Formula, Space group, System, Method, Remark, Result, experiment
Sc3Ni, Immm, -, LDA, -, calculated bandgap energy 0.00 eV, -
TiNbCu6, P4/mmm, -, SevenNet-0 (machine-learned potential), -, elastic stiffness coefficient c44 52.15 GPa; Poisson's ratio νH in the Hill approximation 0.412; aggregate compressional wave velocity VP 4.784 km/s; polycrystalline transverse sound velocity 1.850 km/s; θD from the mean sound velocity 263.3 K, -
BaMgRh2N2, P4/mmm, -, PBEsol, -, electronic DOS in a window of about ±0.2 eV centered on the Fermi energy 0.394 states/eV per atom; GH 36.26 GPa; Hill-averaged Young's modulus 97.10 GPa; elastic stiffness coefficient c11 127.1 GPa; elastic stiffness coefficient c12 34.68 GPa; elastic stiffness coefficient c13 44.95 GPa, -
AgIn2PSe2, I-4m2, -1% biaxial strain in the (001) plane, CAM-B3LYP, -, calculated bandgap energy 3.56 eV, -
Sb3Ga2N4As, R3m, -, PBEsol, -, V/N 18.3 Å^3/atom, -
Rb2Ag2SeTe, P-6m2, -, r2SCAN, doubtful: the gap is so narrow that the bands may be inverted, direction-averaged hole mass mh (harmonic mean) 0.170 m₀, -
Ba3Lu4O9, R32, -, r2SCAN+D3(BJ)-ATM, -, enthalpy of formation -3.53 eV per atom, -
LaScGa2, P4/mmm, -1% uniaxial strain along [001], r2SCAN, -, cell length a 3.562 Å; cell parameter along the c axis 7.052 Å; density ρ 6.000 g/cc; average nearest-neighbour interatomic distance 2.983 Å; shortest La nearest-neighbour distance 3.270 Å; distance from La to its farthest first-shell neighbor 3.562 Å, -
PCl2Br, P1, on the lattice of AsCl2Br, LDA, without LO-TO splitting, highest phonon wavenumber at q = 0 (without LO–TO splitting) 447 1/cm, -
Co2FeSn, P4/mmm, -, PET-OMat-S (machine-learned potential), without LO-TO splitting, highest phonon wavenumber at q = 0 (without LO–TO splitting) 263 1/cm, -
Mn2CoAl, F-43m, "+3% biaxial strain in the (110) plane, other dimensions held", PBEsol, doubtful, maximum local spin moment 2.629 Bohr magnetons; E_strained − E_unstrained 26.36 meV/atom; mean biaxial stress (tension positive) 11.50 GPa, -
InGaN2, R3m, -, GFN1-xTB (tight binding), -, V/N 14.9 Å^3/atom, -
IO2F, Cc, -, GW (G₀W₀@r2SCAN), -, calculated bandgap energy 4.03 eV, -
MgRhCu2, I-4m2, -, mTASK, -, electronic DOS in a window of about ±0.2 eV centered on the Fermi energy 0.387 states/eV per atom; average Fermi velocity 6.016 10⁵ m/s, -
RbK3Na2P2, P3m1, -, r2SCAN-L, -, conduction-band effective mass 0.16 m₀, -
CsHO, Cmc21, -1.5% biaxial strain in the (001) plane, r2SCAN+D3(BJ), without LO-TO splitting, highest phonon wavenumber at q = 0 (without LO–TO splitting) 3595 1/cm, -
Sc2CuAuC, P4/mmm, at 4 GPa, MS-PBEl, -, V/N 15.4 Å^3/atom, -
KAlSi, P63/mmc, -, PBEsol, -, incompressibility 35 GPa, -
Ba2Cu3AgO4, C2/m, "+2% uniaxial strain along [010], other dimensions held", r2SCAN, without LO-TO splitting, highest phonon wavenumber at q = 0 (without LO–TO splitting) 619 1/cm, -
Ca2Rh3Cd, R-3m, on the lattice of Ca2Rh3Zn, rVV10, -, electronic DOS in a window of about ±0.2 eV centered on the Fermi energy 0.757 states/eV per atom, -
zincblende CdSe, F-43m, -3% uniaxial strain along [110], optB86b-vdW, -, calculated bandgap energy 0.33 eV, "unstrained CdSe (zinc blende, F-43m): band gap 1.71 eV"
ScNbS4, P2/c, -, optB88-vdW, -, conduction-band effective mass 1.00 m₀, -
Ca2P2O7, C2/m, -, BEEF-vdW, -, V/N 13.6 Å^3/atom, Ca2P2O7 (P41): volume 12.27 Å³/atom (diffraction)
NbWGe2Si2, P4mm, -, MS-PBEl, -, V/N 14.7 Å^3/atom, -
RbNa2SbO4, I-42m, -, RS-DDH, -, calculated bandgap energy 6.20 eV, -
TaVPd2, P4mm, -, r2SCAN, -, cell length a 3.194 Å; cell parameter along the c axis 5.988 Å; density ρ 12.09 g/cc; average nearest-neighbour interatomic distance 2.634 Å, -
CaBePH, P3m1, -, HSE06, -, enthalpy of formation -0.85 eV per atom, -
ScBiOS2, Ima2, -, r2SCAN, -, direction-averaged hole mass mh (harmonic mean) 1.497 m₀, -
CsH2P, Cm, -, PBEsol, without LO-TO splitting, highest phonon wavenumber at q = 0 (without LO–TO splitting) 2159 1/cm, -
Pb3S2Te, P-3m1, -, AM05, -, enthalpy of formation -0.43 eV per atom, -
LiAgAl2S4, I-4, on the lattice of LiAgAl2Se4, HSEsol, -, calculated minimum direct energy gap 3.510 eV, -
LaYSc2Au4Ga4, C2/m, -, PET-OMAD-S (machine-learned potential), -, V/N 19.8 Å^3/atom, -